DFT results

MnSiN2 (space group P63/mmc), on the lattice of MnCN2 by DFT (PBEsol) → computed band gap 0.00 eV [measured: unstrained MnSiN2 (Pna21): band gap = 3.5 eV (powder, diffuse reflectance)]
BaCaMnO₄ (space group I4mm), uniaxial [001] strain of +1% by DFT (PBEsol) (remark: doubtful) → hole mass (harmonic mean over directions) 1.690 m_e